We ran DFT (PBE) on rock-salt TiN (uniaxial ε_[001] = +2%, ε_⊥ = 0) (remark: doubtful: it includes the strain energy of another functional's geometry) and found that its E(ε) − E(0) is -2.414 meV/atom.
We ran DFT (PBE) on HfZrO4 in P-4m2 (+1% uniaxial strain along [100]) and found that its volume is 11.4 A^3/atom.
We ran HSE06 hybrid DFT on a two-dimensional (2D) nanosheet of ordered MoS1.5Se0.5 and found that its calculated band gap E_g is 2.08 eV.
Experimentally, HgSe (F-43m) has a shear modulus of 14.8 GPa (isotropic average of measured elastic constants), a C11 of 61 GPa (300 K), a C12 of 44 GPa (cubic), a C44 of 22.7 GPa (ultrasonic wave velocities) and a Poisson's ratio of 0.361 (isotropic average of measured elastic constants). When zinc-blende HgSe in F-43m is calculated with r2SCAN meta-GGA, the isotropic shear modulus μ (Hill approximation) is 13.71 GPa, the aggregate Young's modulus Y (VRH) is 37.69 GPa, the elastic constant C11 is 59.37 GPa, the elastic constant C12 is 45.15 GPa, the elastic constant C44 is 21.24 GPa and the Voigt-Reuss-Hill Poisson ratio ν_VRH is 0.374.
When delta′-NbN (uniaxially strained by +2% along [0001]) is calculated with MACE-MPA-0 (machine-learned potential) (remark: without LO-TO splitting), the maximum zone-center phonon frequency (no LO-TO splitting) is 587 1/cm.
When orthorhombic C1 Nb1 Ni1 in Pmma is calculated with DFT (PBE), the volume is 10.9 A^3/atom.
We ran DFT (PBEsol) on cubic La1 Pt3 in Pm-3m and found that its calculated band gap E_g is 0.00 eV.
When In2O3 in Pbca (+0.75% shear strain between [100] and [001]) is calculated with DFT (PBEsol), the lowest zone-center optical phonon frequency (negative if imaginary) is 58.80 1/cm.